Simulation summary

formula  space group  system  measured  theory  remark  top zone-centre optical mode [cm⁻¹]
rhombohedral SrThI₆  R-3, No. 148  -  -  r2SCAN  without LO-TO splitting  138
rhombohedral InB₄As₂P₃  R3m, No. 160  -  -  r2SCAN  without LO-TO splitting  752
C15 NbCr₂  -  (001) plane strained biaxially by +1.5%  -  BEEF-vdW  without LO-TO splitting  401
tetragonal Sn₃Ge₂C  I-4m2, No. 119  uniaxial strain ε = +2% along [001]  -  HSE06  without LO-TO splitting  469
orthorhombic TiNbPtAl₅  Pmm2, No. 25  -  -  PBEsol  without LO-TO splitting  377
hexagonal LaAlSi  P-6m2, No. 187  fixed LaAlGe cell  unstrained LaAlSi (body-centered tetragonal, LaPtGe-type, I41md): highest zone-centre phonon 422 cm⁻¹ (single crystal, 300 K, polarized Raman spectroscopy)  HISS  without LO-TO splitting  415
SrCa3Ge4  Cm  -  -  r2SCAN  without LO-TO splitting  213
orthorhombic Hf₄NiZn  Cmmm, No. 65  -  -  r2SCAN  without LO-TO splitting  184
hexagonal LiAgTe  P-6m2, No. 187  -  -  PBEsol  without LO-TO splitting  174
B20 chromium monosilicide  -  -  -  LDA  without LO-TO splitting  497
tetragonal ordered Hf₀.₅Zr₀.₅RuSn  P-4m2, No. 115  -  -  HSE06  without LO-TO splitting  181
InAuO2  P63/mmc  -  -  HSE06  without LO-TO splitting  684
rhombohedral V₂CuC  R-3m, No. 166  -  -  PBEsol  without LO-TO splitting  742
hexagonal LaAgO₂  P6₃/mmc, No. 194  -  -  PBEsol  without LO-TO splitting  625
tetragonal ordered Zr₂Si₀.₅Sn₀.₅  I422, No. 97  -  -  PET-OMat-S (machine-learned potential)  without LO-TO splitting  311
tetragonal Ca₂ScTaO₆  P4/mmm, No. 123  -  -  r2SCAN  without LO-TO splitting  895